First-principles data

## ilmenite cadmium metatitanate
DD-r²SCANH with spin-orbit coupling results
calculated energy band gap: 5.23 eV
measured: CdTiO3 (R-3): band gap 3.98 eV (film, 125.07 nm, UV-Vis transmission)

## Bi2 Ga4 Ge1 Te1 (I-42m)
HSE06 results
calculated energy band gap: 0.00 eV